Crystal, Symmetry, Case, Functional, Remark, Result, experiment
Ga₂PAs, P3m1, -, DFT-LDA, -, calculated minimum direct band gap 0.785 eV, "GaP0.5As0.5 (alloy, F-43m): smallest direct gap 2.04 eV (polycrystal, 1e+17 carriers per cm³, 300 K, electroreflectance)"
ZrCo2BSi, I4mm, -, LDA (VWN), -, mean density of states in a window of roughly ±0.2 eV centred on EF 0.538 states/eV per atom, -
Rb₃SO₄F, P4̄3m, -, HSE06 hybrid DFT, -, E_form -2.15 eV atom⁻¹, -
ZrMn₂O₆, P3̄1m, -, HSE06 hybrid DFT, not the ground state, largest on-site spin moment 2.709 Bohr magnetons, -
CdSnGeO4, Pmc21, -, SCAN+rVV10, -, volume 13.0 Å³/atom, -
Li₃H₃I₂ClBr₃, Cm, "+1% biaxial strain parallel to (001), zero out-of-plane strain", HSE06 hybrid DFT, -, calculated minimum direct band gap 5.271 eV, -
KNaH₄N₂, Pm, -, r2SCAN+D4, -, me* 0.45 m₀, -
MgHgS2, Pmc21, -, HSEsol, -, volume 23.6 Å³/atom, -
SrAgSCl, P4/nmm, -, HSE06 hybrid DFT, -, calculated band gap Eg 2.15 eV, -
Sn₇Se₂Te₅, C2/m, strained +1.5% in shear between [100] and [010], PET-OMAD-S (machine-learned potential), -, E(ε) − E(0) 1.052 meV/atom; shear stress σs 0.756 GPa, -
potassium telluride (K₂Te), P4/nmm, -, DFT-LDA, -, volume 37.3 Å³/atom, K2Te (Fm-3m): volume 45.15 Å³/atom (diffraction)
AgMg₂GaS₄, I4̄2m, -, GGA-PBEsol, without LO-TO splitting, highest Γ-point phonon frequency 354 cm-1, -
CsRbLi4AsP, Pmm2, -, GGA-PBEsol, -, E_form -0.56 eV atom⁻¹, -
KHTe, P1, -, GGA-PBEsol, doubtful: the gap is so narrow that the bands may be crossed or inverted, calculated band gap Eg 0.12 eV, -
AuInSn, P2/m, -, GGA-PBEsol, -, mean density of states in a window of roughly ±0.2 eV centred on EF 0.369 states/eV per atom; direction-averaged Drude plasma frequency 6.925 eV; ρ0λ averaged over transport directions 11.43 10⁻¹⁶ Ω m², -
VNO, P2₁/c, -, GGA-PBEsol, -, transverse acoustic velocity vT in polycrystalline form 4.811 km s⁻¹; Debye temperature from elastic wave velocities 775.4 K, -